Calculated properties

With PBE, we obtain for Ca2CoO6Sn (P2_1/c, monoclinic) a calculated least direct gap of 0.13 eV. As measured, FeO(OH) (Pnma) has an ordered moment of 3.64 μB (for Fe, at 65 K, by neutron diffraction, on a powder). As measured, FeO(OH) (goethite, Pnma) has a saturation magnetisation of 0.0025 T (weak moment from uncompensated spins at vacancies). Calculations on ε-FeO(OH) (Pmn21) with r2SCAN+U+rVV10 yield a largest atomic moment of 3.91 μB, a magnetisation of 0.00 T and a lead of parallel spins over the best other order of -196 meV per magnetic atom. Calculations on NaS4TaTl2 (I-42m, tetragonal) with PBE yield a density of 5.51 g/cm³ and a cohesive energy of 4.02 eV/atom. With HSE06, we obtain for BiBr6NaRb2 (Fm-3m, cubic) a calculated band gap of 3.88 eV. With spin-polarised G₀W₀@HSE06, we obtain for CrHO2Sr (P4/mmm, tetragonal) a margin from the conduction edge up to the lowest empty d level by G0W0 from HSE06 of 0.00 eV. Calculations on F4ORbRu (P2_1/m, monoclinic) with r2SCAN+rVV10 yield a formation energy of -2.24 eV/atom. Calculations on nickel selenate (Cmcm, orthorhombic) with r2SCAN+rVV10 yield a magnetic moment of 0.00 μB/atom. With r2SCAN+rVV10, we obtain for K3La3S4Te2 (P-3m1, trigonal) an energy above competing phases of 25 meV/atom and a cohesive energy of 4.76 eV/atom.